First-principles data

[PET-MAD-S 1.6 (machine-learned potential)] Al6As5Sb (P3m1, trigonal), -0.5% equibiaxial strain in (0001): energy relative to the unstrained cell = 0.585 meV/atom, mean in-plane stress, positive in tension = -0.756 GPa
[LDA] Heusler FeCo2Ge (Fm-3m, cubic): magnetic moment = 1.33 μB/atom [experimental value: saturation moment per atom = 1.42 μB (polycrystal, saturation magnetisation at 5 K)]
[PBE] brookite (TiO2), +0.8% equibiaxial strain in (010): volume = 11.0 Å³/atom [experimental value: unstrained TiO2 (Pbca): volume = 10.72 Å³/atom (diffraction)]
[PBE+U] Sr6Cr2Rh3O15 (R32, rhombohedral): formation energy = -2.41 eV/atom
[PBEsol] ordered Cd0.5Zn0.5WO4 (P2, monoclinic), +3% axial strain along [010] at fixed cross-section: electron effective mass = 1.60 m_e
[rev-vdW-DF2] ZnSnO2 (Pm, monoclinic): hole mass (harmonic mean over directions) = 0.886 m_e
[PBE] Tl2ZnHfS4 (C2/m): electron effective mass = 0.68 m_e
[PBE] ordered Sc0.5Al0.5N (R-3m, rhombohedral): formation energy = -1.48 eV/atom
[PET-MAD-S 1.6 (machine-learned potential)] Ga2AlAs2Sb (P3m1, trigonal): formation energy = -0.40 eV/atom
[r2SCAN] Ti2VCu3 (P3m1, trigonal), at 4 GPa: volume = 13.2 Å³/atom
[LDA (VWN)] InS (C2/m, monoclinic) (remark: doubtful: it includes the strain energy of another functional's geometry): energy relative to the P63/mmc structure = -9.59 meV/atom
[PBEsol] MoO3, sheet, +1% biaxial strain in its plane: ionization potential = 8.55 eV
[MACE-MPA-0 (machine-learned potential)] CuPt-ordered InP0.5As0.5, +1% equibiaxial strain in (0001) (remark: without LO-TO splitting): highest zone-center phonon = 287 cm-1
[LDA (VWN)] Co3PtGeSi3 (Pm, monoclinic) (remark: doubtful): density of states within about 0.2 eV of the Fermi level = 0.336 states/eV per atom
[MACE-MPA-0 (machine-learned potential)] La2FeGaO6 (P4/mmm, tetragonal): lowest optical phonon at the zone centre (negative if imaginary) = -56.77 cm⁻¹
[HSE06@PBE] Au3SbS3 (R3c, rhombohedral): calculated smallest direct gap = 1.638 eV
[PBE] InAlN2O8 (C2): hole mass (harmonic mean over directions) = 3.624 m_e
[PBEsol] Na2BiSbTe4 (C2/m): density = 5.853 g/cm³, mean distance to the nearest neighbour = 3.109 Å, lattice constant a = 15.24 Å, lattice constant b = 4.401 Å, lattice constant c = 7.611 Å, β of the conventional cell = 99.55 °
[PBE+D3(BJ)] ordered MoS0.25Se1.75 (P3m1, trigonal): formation energy = -0.72 eV/atom
[r2SCAN] AlCu (R-3m): lattice constant a = 2.741 Å, lattice constant c = 12.27 Å, density = 5.649 g/cm³, mean distance to the nearest neighbour = 2.586 Å [experimental value: AlCu (body-centered orthorhombic): density = 5.13 g/cm³]
[PBE] V2CoNiSi8 (R3m): formation energy = -0.26 eV/atom
[r2SCAN] double perovskite Cs2AgInF6 (Fm-3m), -3% uniaxial strain along [001]: volume = 18.4 Å³/atom
[revPBE] CoPtAgAl (F-43m, cubic), with the lattice vectors of RuPtAgAl: density of states within about 0.2 eV of the Fermi level = 0.984 states/eV per atom, mean Fermi velocity = 3.425 10⁵ m/s, spin polarisation near the Fermi level = -61.10 %, largest spin moment on one atom = 1.522 μB
[PBE] PrCoAl4 (Pmma): volume = 17.9 Å³/atom